First-principles data

With WC, we obtain for Cs<sub>3</sub>HSe<sub>2</sub>O<sub>8</sub> phase III a calculated widest gap near the Fermi level of 4.195 eV and a calculated gap between filled and empty levels of 4.195 eV.

Calculations on the neutral O vacancy (site 2 of 5) in CrMgO<sub>4</sub> (No. 12) (supercell of 24 atoms) with HSE03 yield a calculated widest gap near the Fermi level of 2.447 eV, a calculated gap between filled and empty levels of 2.447 eV, a net spin moment of the cell of 2 μB and a largest spin moment on one atom of 1.546 μB.

Calculations on an I-for-Te substitution (site 2 of 3) in Cd<sub>6</sub>SeTe<sub>5</sub> (No. 5) (1/15 substitution) with DFT (r2SCAN) yield a calculated widest gap near the Fermi level of 0.483 eV and a calculated gap between filled and empty levels of 0.000 eV.

Calculations on a Te-for-Se substitution (site 1 of 2) in ε-InSe (No. 187) (1/16 substitution) with optB86b-vdW yield a calculated widest gap near the Fermi level of 0.307 eV and a calculated gap between filled and empty levels of 0.307 eV. Experimentally, undoped InSe (P-6m2) has a band gap of 1.31 eV (4 K, near-band-edge photoluminescence peak).